MgCuZn2Se4 (magnesium copper zinc selenide) in I-42m
functional: HISS
calculated bandgap: 0.00 eV

Mg3Se2Te in Imm2
functional: DFT (LDA)
remark: without LO-TO splitting
highest phonon wavenumber at q = 0 (without LO–TO splitting): 296 cm⁻¹

In4N3Sb in R3m
functional: SCAN
average DOS within approximately ±0.2 eV of the Fermi level: 0.179 states/eV per atom

Ir-Pd compound IrPd in P4/mmm
functional: r2SCAN+rVV10
average DOS within approximately ±0.2 eV of the Fermi level: 1.114 states/eV per atom
Fermi-surface average of vF: 4.351 10⁵ m/s
isotropically averaged Drude plasma energy: 7.910 eV
basal-plane Drude plasma energy ħω_p: 8.028 eV
c-axis Drude plasma frequency: 7.670 eV
orientation-averaged ρλ product: 4.916 10⁻¹⁶ Ω m²

Fe10SiGe in C2/m
functional: SevenNet-l3i5 (machine-learned potential)
polycrystalline transverse sound velocity: 2.749 km s⁻¹
elastic Debye temperature θD: 408.7 K

Ca-La-Cu compound CaLaCu in Cmcm
functional: vdW-DF-cx
average volume per atom: 28.6 Å3/atom

Li-Ca-Zr-Au compound LiCaZrAu in F-43m
functional: AM05+SOC
formation energy: -0.13 eV atom⁻¹

Sr4AgAs (strontium silver arsenide) in P2/m
functional: SOGGA
remark: doubtful: it includes the strain energy of another functional's geometry
formation energy: -0.39 eV atom⁻¹

TaSi2 (tantalum disilicide) in P4/nmm
functional: DFT-r2SCAN
basal-plane ρe-ph at 300 K: 18.13 μΩ·cm
phonon-limited resistivity along the c axis at 300 K: 30.75 μΩ·cm
dimensionless electron–phonon coupling λel-ph: 0.339
mean free path of electrons at 300 K: 8.249 nm
observed: TaSi2 (CrSi2 type, P6222): resistivity 40.1 μΩ cm (single crystal, in the basal plane, 298 K), resistivity 20.2 μΩ cm (single crystal, along c, 298 K)

Zr2NbC2 in C2/c, on the lattice of Ta2NbC2
functional: DFT-HSE06
calculated bandgap: 0.00 eV

Pt-Zn compound Pt5Zn in C2/m
functional: DFT-r2SCAN
average DOS within approximately ±0.2 eV of the Fermi level: 0.897 states/eV per atom

Ta3WCo2 in Fmm2
functional: OFR2
average volume per atom: 14.8 Å3/atom

RbBa2SbO in P4/mmm
functional: DFT-HSE06
calculated bandgap: 0.72 eV

ordered Sr2SeBr0.5Cl1.5 in Cm
functional: DFT-PBEsol
remark: doubtful
electron effective mass m*: 0.55 m₀

ordered ZnSe0.5Te0.5 in I-42d
functional: PET-OMAD-S (machine-learned potential)
compression modulus: 55 GPa

Ca2CuAuO4 (calcium copper gold oxide) in P4/mmm
functional: HISS
average volume per atom: 13.6 Å3/atom

SnS (tin monosulfide) in Cmc2_1, -3% isotropic strain within the (001) plane
functional: DFT-HSE06
calculated Eg (direct): 1.669 eV
observed: unstrained SnS (orthorhombic puckered-layer (Pmcn), Pnma): smallest direct gap 1.28 eV (300 K, polarized reflection/transmission)

V-Ag compound V3Ag4 in P6/mmm, in the unit cell of V3Pd4
functional: vdW-DF-cx
calculated bandgap: 0.00 eV

ordered Mg0.4Zn0.2Cd0.4O in Imm2
functional: r2SCAN+D3(BJ)-ATM
orientationally averaged effective hole mass (harmonic average): 1.268 m₀

LaCoGe3 (lanthanum cobalt germanide) in I4mm
functional: DFT (LDA)
average DOS within approximately ±0.2 eV of the Fermi level: 0.387 states/eV per atom

Au-Cu-Ag compound Au3CuAg2 in C2/m
functional: DFT-PBEsol
frequency of the lowest Γ-point optical mode (negative values denote imaginary frequencies): 66.65 cm⁻¹

PbO2 (lead dioxide) in C2/m
functional: DFT-PBEsol
average DOS within approximately ±0.2 eV of the Fermi level: 0.136 states/eV per atom

Ge3Si2C in P3m1, +0.8% isotropic strain within the (11-20) plane
functional: DFT (LDA)
average DOS within approximately ±0.2 eV of the Fermi level: 0.095 states/eV per atom
strain energy: 1.491 meV atom⁻¹
average in-plane stress (tensile positive): 1.660 GPa

Pb3Ge5 (lead germanide) in Amm2, in the unit cell of Sn3Ge5
functional: DFT-r2SCAN
remark: without LO-TO splitting
highest phonon wavenumber at q = 0 (without LO–TO splitting): 254 cm⁻¹

ordered Mg0.75Cd0.25S in P-43m
functional: vdW-DF3-opt2
formation energy: -1.36 eV atom⁻¹

YSn3As4 (yttrium tin arsenide) in Pm-3m
functional: DFT-r2SCAN
density ρ: 6.361 g/cm3
average distance from each atom to its closest neighbor: 2.897 Å
length of lattice vector a: 5.793 Å
mean interatomic distance between tin and its 6 nearest neighbouring atoms: 2.897 Å
mean interatomic distance between yttrium and its 6 nearest neighbouring atoms: 2.897 Å

Mn-In-Sn compound Mn2InSn in P4/mmm
functional: DFT-r2SCAN
remark: not the ground state; doubtful; without LO-TO splitting
highest phonon wavenumber at q = 0 (without LO–TO splitting): 169 cm⁻¹

C2FNO in P-1
functional: r2SCAN+D3(BJ)-ATM
frequency of the lowest Γ-point optical mode (negative values denote imaginary frequencies): 49.22 cm⁻¹
one-third of the trace of the high-frequency dielectric tensor: 2.053
directionally averaged long-wavelength refractive index: 1.433

Cs2BaMnBr6 (cesium barium manganese bromide) in P-3m1, in the unit cell of Cs2SrMnBr6
functional: PET-OMat-S (machine-learned potential)
frequency of the lowest Γ-point optical mode (negative values denote imaginary frequencies): -39.17 cm⁻¹

Ca-Pt-Ga compound Ca2Pt2Ga in C2/m
functional: DFT-PBEsol
average DOS within approximately ±0.4 eV of the Fermi level: 0.430 states/eV per atom
max. Γ phonon freq. (computed cell): 238.3 cm⁻¹

Cs3KAu4 in Pm-3m
functional: DFT-HSE06
calculated bandgap: 2.11 eV

WMoGeSi3 in Amm2
functional: DFT-PBEsol
compression modulus: 216 GPa